Q: What does HSE03 give for KGe₃P₃ (space group Pmc2₁, orthorhombic) (+1.2% biaxial strain in the (001) plane)?
A: The calculated bandgap is 1.4 eV.

Q: What does MS2 give for LaAlGe (lanthanum aluminum germanide) (space group I4₁md, tetragonal)?
A: The calculated bandgap is 0.0 eV.
Experiment gives it a band gap of 0 eV (body-centred tetragonal, LaPtSi type, metallic, no gap).

Task: estimate the vdW-DF-cx result for Al₃N₂P (space group P3m1, trigonal).
Answer: calculated bandgap 0.0 eV

Q: What does PBE0@PBE give for GaAl₂P₃ (space group I4̄m2, tetragonal)?
A: The calculated bandgap is 3.0 eV.

Task: estimate the PBEsol result for Ti₂TaNbN₄ (space group R3m, rhombohedral) (-0.8% biaxial strain in the (0001) plane).
Answer: calculated bandgap 0.0 eV

Q: What does r2SCAN+rVV10 give for corundum-type Mg₄Ta₂O₉ (space group P3̄c1, trigonal) (+2.4% biaxial strain in the (11-20) plane)?
A: The calculated bandgap is 4.8 eV.

Q: What does HSE06@PBE give for a sheet of CdZnF₄ (+2.4% uniaxial strain along a shortest lattice vector)?
A: The calculated bandgap is 6.3 eV.

Task: estimate the WC result for Bi₃AlO₆ (space group R3, rhombohedral) (+3% biaxial strain in the (0001) plane).
Answer: calculated bandgap 2.0 eV

Task: estimate the r²SCAN result for HfWCSi (space group R3m, rhombohedral) (+2% uniaxial strain along [1-100]).
Answer: calculated bandgap 0.0 eV

Task: estimate the LDA result for wurtzite gallium phosphide (space group P6₃mc, hexagonal).
Answer: calculated bandgap 1.2 eV
Experiment gives GaP (P63mc) a band gap of 2.19 eV (nanostructure, film, 10 K, photoluminescence excitation).

Q: What does PBEsol give for Si2GeN4 (space group P21/m) (-2% uniaxial strain along [010])?
A: The calculated bandgap is 3.7 eV.

Q: What does revPBE give for ZnRh₂O₄ (zinc rhodium oxide) (space group Fd3̄m, cubic)?
A: The calculated bandgap is 0.9 eV.
In experiments on ZnRh2O4 (Fd-3m), the band gap is 2.2 eV (spinel, approximate).

Q: What does LDA (VWN) give for SnCdO₂ (space group P4mm, tetragonal) (at 3 GPa)?
A: The calculated bandgap is 0.3 eV.

Q: What does r²SCAN give for stannite-type CFTSe (+0.5% biaxial strain in the (001) plane)?
A: The calculated bandgap is 0.0 eV.
When Cu2FeSnSe4 (I-42m) is measured, the band gap is 1.16 eV (nanostructure, UV-vis absorption).

Task: estimate the SCAN result for In₅AlP₄As₂ (space group P3m1, trigonal).
Answer: calculated bandgap 0.8 eV

Task: estimate the PBE result for Cd₂BiAsS₆ (space group P3̄1m, trigonal) (P-31m order with 33% unlike pairs).
Answer: calculated bandgap 0.0 eV